Crystal & Symmetry & Functional & Volume [Å³ per atom] & observed \\
\hline
layered LiCoO2 & R-3m & PBEsol & 7.9 & volume 8.06 Å³/atom (diffraction) \\
ZrHfCN & R3m & PBEsol & 12.1 & - \\
ordered Sc$_{2}$Hf$_{0.5}$Zr$_{0.5}$O$_{5}$ & Amm2 & r2SCAN & 13.5 & - \\
TlCsF$_{3}$ & Fm$\bar{3}$m & PBE & 23.2 & - \\
ordered Mg$_{0.2}$Cd$_{0.8}$Se & R3m & PET-OMat-S (machine-learned potential) & 29.3 & - \\
Au$_{2}$Ge$_{2}$Te$_{5}$ & P$\bar{3}$m1 & PET-OMAD-S (machine-learned potential) & 24.7 & - \\
Al$_{2}$NAs & P3m1 & PBE & 16.3 & - \\
AgKCsSbCl$_{6}$ & F$\bar{4}$3m & PET-OMat-S (machine-learned potential) & 31.2 & - \\